Computed values

Experimentally, HgIn2Te4 (I-42m) has a = 6.186, c = 12.37 Å (defect stannite). According to r²SCANh, HgIn2Te4 (I-42m, no. 121) has a lattice constant a of 6.252 Å and a lattice constant c of 12.809 Å.

As measured, CeRh3 (Pm-3m) has a = 4.012 Å (Cu3Au type). At the revTPSS level, CeRh3 (Pm-3m, no. 221) shows a lattice constant a of 4.005 Å.

Experimentally, Zn2Mo3O8 (P63mc) has a = 5.775, c = 9.915 Å (hexagonal). According to rev-vdW-DF2, Zn2Mo3O8 (P63mc) has a lattice constant a of 5.784 Å and a lattice constant c of 9.961 Å.

Measurements on Ba4Cu3Ge20 (Pm-3n) find a = 10.676 Å (diffraction). At the AM05 level, type-I clathrate Ba4Cu3Ge20 shows a lattice constant a of 10.612 Å.

Experimentally, Ba2SiO4 (Pnma) has a = 7.513, b = 5.772, c = 10.225 Å (diffraction, on the paper's own axes). At the B3LYP level, beta-K2SO4-type barium orthosilicate shows a lattice constant a of 7.568 Å, a lattice constant b of 5.901 Å and a lattice constant c of 10.418 Å.

Experiment gives LiCuVO4 (Imma) a = 5.645, b = 5.8, c = 8.747 Å (X-ray diffraction, on the paper's own axes). At the PBE0 level, lithium copper vanadate (Imma, no. 74) shows a lattice constant a of 5.616 Å, a lattice constant b of 5.753 Å and a lattice constant c of 8.886 Å.

Experiment gives Cd4P2I3 (Pbca) a = 12.654, b = 12.89, c = 12.725 Å (diffraction, on the paper's own axes). At the revTPSS level, Cd4P2I3 (Pbca, no. 61) shows a lattice constant a of 12.620 Å, a lattice constant b of 13.023 Å and a lattice constant c of 12.742 Å.

In experiments on RbCuZrSe3 (Cmcm), a = 3.895 Å (single crystal, 293 K, single-crystal X-ray diffraction, on the paper's own axes). At the vdW-DF2 level, RbCuZrSe3 (Cmcm, no. 63) shows a lattice constant a of 4.054 Å, a lattice constant b of 15.503 Å and a lattice constant c of 10.579 Å.